First-principles data

At the r2SCAN meta-GGA level, Na3BN2 (space group P21/c) (+0.8% biaxial strain in the (100) plane) shows a lattice parameter a of 5.646 Å, a unit-cell parameter b of 7.948 Å, a unit cell dimension c of 7.875 Å, a calculated density of 2.179 g/cc, a mean distance to the closest neighbouring atom of 1.893 Å and a distance from nitrogen to the closest atom in its first coordination shell of 1.348 Å. Measurements on Na3BN2 (P21/c) find a = 5.724, b = 7.944, c = 7.893 Å (X-ray powder diffraction, on the paper's own axes). Measurements on unstrained Na3BN2 (monoclinic, P21/c) find a density of 2.1 g/cm³.